1. lanthanum zirconate [C2/m], -3% biaxial strain parallel to (001): SevenNet-l3i5 (machine-learned potential) average volume per atom 18 Å³/atom [measured: unstrained La2Zr2O7 (Fd-3m): volume 14.35 Å³/atom (diffraction)]
2. HfPt2SSe5 [P3m1]: r2SCAN+D3(BJ) average volume per atom 22 Å³/atom
3. Na2HfCl4Br2 [C2/m]: PET-OMat-S (machine-learned potential) average volume per atom 33 Å³/atom
4. Y4AlS3 [I4/mmm]: HSE06 average volume per atom 23 Å³/atom